rock-salt YSe (001), 11.4 Å film
functional: PBEsol
WF: 2.90 eV

Pt2GeSi (Pmn21), (100) surface, 5.4 Å film
functional: r²SCAN
WF: 4.87 eV

delta1-MoN (11-20), 5.7 Å film
functional: PBE
WF: 4.36 eV
experiment: MoN (phase not stated): work function 5.33 eV (capacitor top electrode material)

orthorhombic Ni2Ge (010) (Pnma, no. 62), 5.7 Å film
functional: r²SCAN
WF: 4.83 eV

orthorhombic PtCu4 (001) (Immm, no. 71), 6.6 Å film
functional: r²SCAN
WF: 4.42 eV

TiSi (Cmmm), (010) surface, 12.3 Å film
functional: r²SCAN
WF: 3.54 eV

rhombohedral TaS2 (R-3m, no. 166), freestanding sheet, 5 layers
functional: vdW-DF2
WF: 5.49 eV
experiment: TaS2 (P63/mmc): work function 5.6 eV

hexagonal TaGe2 (0001) (P6222, no. 180), 4.5 Å film
functional: PBEsol
WF: 4.32 eV

orthorhombic HfTa2NbO8 (010) (Imm2, no. 44), 10.5 Å film
functional: PBEsol
WF: 3.46 eV

monoclinic TaWS4 (Cm, no. 8), freestanding sheet, 1 layer
functional: vdW-DF-cx
WF: 6.00 eV

WS2, bromine-on-sulfur substitution (Br(S)) in a sheet, 1 in 24
functional: PBE
remark: doubtful
WF: 3.86 eV

In (Im-3m), (110) surface, 7.9 Å film
functional: PW91
WF: 3.97 eV
experiment: In (I4/mmm): work function 4.2 eV (clean surface in vacuum)

LaCoSi, (100) slab, about 8 Å thick (on the ordered crystal's own axes), with As for the outermost Si
functional: PBEsol
WF: 2.83 eV

HfTiGe2Si2 (C2), (100) surface, 4.3 Å film
functional: PBEsol
WF: 4.28 eV

orthorhombic ordered Nb0.5Ta0.5Si (010) (Amm2, no. 38), 8.2 Å film
functional: PBE
WF: 4.05 eV

L10 FeNi (110), 3.5 Å film
functional: PBEsol
WF: 4.73 eV